NiCoGeSi [P2<sub>1</sub>]
functional: WC
density of states within about 0.2 eV of the Fermi level: 0.450 states/eV per atom

Nb<sub>2</sub>Ta<sub>2</sub>TiHfC<sub>6</sub> [P3m1], uniaxially strained by -1.2% along [0001]
functional: DFT (PBEsol)
volume: 10.9 Å³/atom

NiPtSi<sub>2</sub> [Pmn2<sub>1</sub>], uniaxially strained by -0.75% along [010]
functional: DFT (PBEsol)
density of states within about 0.2 eV of the Fermi level: 0.274 states/eV per atom
energy relative to the unstrained cell: 0.521 meV/atom
uniaxial stress, positive in tension: -1.631 GPa

NbHf<sub>3</sub>C<sub>4</sub> [Pm-3m]
functional: PET-OMat-S (machine-learned potential)
bulk modulus: 245 GPa

InNi<sub>2</sub>Ti<sub>2</sub>P [R3m]
functional: DFT (PBE)
lowest optical phonon at the zone centre (negative if imaginary): 122.7 cm⁻¹

fluorite zirconia, P = 3 GPa
functional: r2SCAN+rVV10
hole mass (harmonic mean over directions): 0.704 m_e

tetragonal SrTiO3 [I4/mcm], +1.5% shear strain between [110] and [001]
functional: DFT (PBEsol)
mean distance to the nearest neighbour: 2.082 Å
shortest distance from Sr to its first shell of neighbours: 2.604 Å
longest distance from Sr to its first shell of neighbours: 2.950 Å

ScLiCs2Cl6 [Fm-3m], at a pressure of 4 GPa
functional: WC
calculated band gap: 3.79 eV

InBa<sub>2</sub>SbSe<sub>5</sub> [Cmc2<sub>1</sub>], -1.5% (001) biaxial strain
functional: CHGNet 0.3.0 (machine-learned potential)
volume: 31.5 Å³/atom
experimental value: unstrained InBa2SbSe5 (Cmc21): volume 29.56 Å³/atom (153 K, diffraction)

NiCoB2 [P21/m], -1.5% uniaxial strain along [100]
functional: DFT (PBEsol)
volume: 7.7 Å³/atom

hexagonal-diamond Ge [P63/mmc]
functional: DFT (r2SCAN)
bulk modulus: 72 GPa
experimental value: Ge (phase not stated): bulk modulus 77 GPa (powder, from equation-of-state fit, energy-dispersive X-ray diffraction)

GaS (gallium(II) sulfide), 2D slab, uniaxial strain of +6% in the sheet plane, transverse to the shortest primitive vector, no Poisson relaxation
functional: PET-OMAD-S (machine-learned potential)
remark: without LO-TO splitting
highest zone-center phonon frequency: 345 cm-1

rock-salt ZrN [Fm-3m]
functional: DFT (PBEsol)
formation energy: -1.97 eV/atom
experimental value: formation enthalpy -365.5 kJ/mol (298 K)

Ni<sub>2</sub>BaAs<sub>2</sub>O<sub>8</sub> [R-3]
functional: TPSS
remark: doubtful
mean electron effective mass: 0.43 m_e

Ge5Si3 [P3m1], at 1.5 GPa
functional: DFT (PBE)
change in volume: -1.989 %

Cd2SeS [P-4m2]
functional: Stillinger-Weber (force field)
lowest optical phonon at the zone centre (negative if imaginary): 118.1 cm⁻¹

Zr<sub>3</sub>HfO<sub>8</sub> [Amm2]
functional: DFT (PBE)
lattice constant a: 3.615 Å
lattice constant b: 7.226 Å
lattice constant c: 10.54 Å
density: 7.001 g/cm³
mean distance to the nearest neighbour: 2.074 Å
shortest distance from Hf to its first shell of neighbours: 2.064 Å

wurtzite gallium nitride, -1% (0001) biaxial strain
functional: GFN1-xTB (tight binding)
volume: 12.8 Å³/atom
experimental value: unstrained GaN (P63mc): volume 11.52 Å³/atom (diffraction)

Sn5Ge4C [R3m]
functional: GFN1-xTB (tight binding)
lowest optical phonon at the zone centre (negative if imaginary): 20.62 cm⁻¹

ZrSe<sub>3</sub> (zirconium triselenide) [P2<sub>1</sub>/m], uniaxially strained by +2% along [010]
functional: RPBE
calculated smallest direct gap: 0.897 eV

TiVO4 [Cmmm], -2% uniaxial strain along [001]
functional: DFT (PBE)
net magnetic moment: 0.17 μB/atom

BiSbTe<sub>3</sub> [R3m]
functional: GW (G0W0@PBE)
calculated band gap: 0.27 eV

CdMgSiGeO<sub>6</sub> [R3], +1.5% (0001) biaxial strain
functional: DFT (PBE)
volume: 10.6 Å³/atom

manganosite (manganese(II) oxide)
functional: DFT (PBE)
remark: not the ground state
density of states within about 0.2 eV of the Fermi level: 0.461 states/eV per atom
mean Fermi velocity: 3.573 10⁵ m/s
spin polarisation near the Fermi level: 42.24 %
largest spin moment on one atom: 4.212 μB
experimental value: ordered moment 5 μB (for Mn, neutron diffraction)

CuAlTe2, sheet, +1.5% uniaxial strain in its plane, at right angles to a shortest lattice vector
functional: HSEsol
calculated band gap: 1.84 eV

CaZn2Sb2 [P-3m1], at 2 GPa
functional: SCAN
calculated band gap: 0.00 eV
experimental value: CaZn2Sb2 (P-3m1) at ambient pressure: band gap 0.26 eV (polycrystal, thermal gap from the Seebeck maximum)

HfZrN2 [P4/mmm]
functional: DFT (PBE)
remark: without LO-TO splitting
highest zone-center phonon frequency: 492 cm-1

BiScO3 [R3m]
functional: DFT (PBEsol)
calculated band gap: 2.77 eV

Al<sub>2</sub>Ti<sub>5</sub>C<sub>3</sub> [R-3m]
functional: DFT (r2SCAN)
formation energy: -0.89 eV/atom

WNb<sub>2</sub>O<sub>6</sub> [P4<sub>2</sub>/mnm]
functional: DFT (r2SCAN)
density of states within about 0.4 eV of the Fermi level: 0.455 states/eV per atom

GeSi<sub>2</sub>O<sub>6</sub> [C222], P = 12 GPa
functional: DFT (PBEsol)
volume: 13.2 Å³/atom

CoAgNi2Ge4 [Pm]
functional: MACE-MPA-0 (machine-learned potential)
bulk modulus: 105 GPa